DFT results

DFT-r2SCAN run on GdPdZn (P-62m, no. 189) finished: ρ = 9.18 g cm⁻³, formation energy ΔE_cp relative to the most competing phases = 8 meV/atom, cohesive energy (E_coh) = 3.91 eV/atom, electronic density of states at the Fermi level N(E_F) = 0.63 per eV per atom
VASP (PBEsol with hybrid band edges) run on GaSb–GaAs alloy (20% GaAs) doped with Zn to 10^19 cm⁻³ and grown at 650 °C at anion share 0.3 (remark: in holes, at the solubility limit) finished: doping limit in cm⁻³ (log10) = 20.06
the study of a defect (r2SCAN, against HSE06's band edges) run on cubic LiRhO2, hydrogen at an interstitial site finished: energy of formation of the defect with the Fermi energy at the gap centre, in the growth limit that favours it = 1.66 eV, E_f(H_i⁺, E_F = E_VBM) = -0.18 eV
rev-vdW-DF2 run on Sc2NCl2 (R-3m, no. 166) finished: monolayer ionization potential = 4.64 eV, work function difference ΔΦ between the two faces of a free-standing layer = 0.00 eV, theoretical bandgap difference ΔE_g (isolated layer minus bulk crystal) = 0.00 eV, 2D magnetization M_2D of a freestanding layer = 0 μB per nm², area-normalized exfoliation energy = 16.2 meV Å⁻²
DFT-r2SCAN run on HfTeS (Pnma, no. 62) finished: ρ = 6.54 g cm⁻³, cohesive energy (E_coh) = 5.26 eV/atom
DFT-r2SCAN run on AgTi2TaS6 (R-3, no. 148) finished: enthalpy of formation = -1.2 eV/atom
DFT-r2SCAN run on Zn3S2Cl2 (C2, no. 5) finished: ρ = 3.57 g cm⁻³, cohesive energy (E_coh) = 2.94 eV/atom
r2SCAN+rVV10 run on Li4Ba3As4 (Immm), (110) surface finished: ionization potential (IP) = 2.5 eV
DFT-r2SCAN run on Pt2AuGa (001) (P2/m, no. 10) finished: surface energy per unit area = 1.0 J/m2
DFT-r2SCAN run on Zr2As (I4/mmm, no. 139) finished: ρ = 7.22 g cm⁻³, formation energy ΔE_cp relative to the most competing phases = 43 meV/atom, cohesive energy (E_coh) = 5.76 eV/atom, electronic density of states at the Fermi level N(E_F) = 0.61 per eV per atom
a hybrid's calculation of manganese's light (HSE06 ΔSCF on r2SCAN+U's structure, scaled to measurement) run on Sr2MgGe2O7 melilite finished: E_em(Mn²⁺) = 2.37 eV
HSE06+D3 run on HgSO4 (Pmn21) finished: net magnetic moment μ = 0.0 μB per atom
DFT-PBE run on Ca2Au3 (Cmcm, no. 63) finished: enthalpy of formation = -0.7 eV/atom
DFT-r2SCAN run on CeAgSi (P-62m, no. 189) finished: volume per atom = 22 Å³ per atom
Our DFT code (PBE, 216 sites) and PyCCE run on NV⁻ in diamond at (+2, +2, +2)% strain, 3.55% ¹³C finished: A_iso(¹³C, C1) = 109 MHz, number of nuclear memory qubits per defect = 1.28, Ramsey coherence time T_2* = 0.441 µs
DFT-r2SCAN run on CaY2Cu3Si3 (001) (Amm2, no. 38) finished: surface energy per unit area = 1.2 J/m2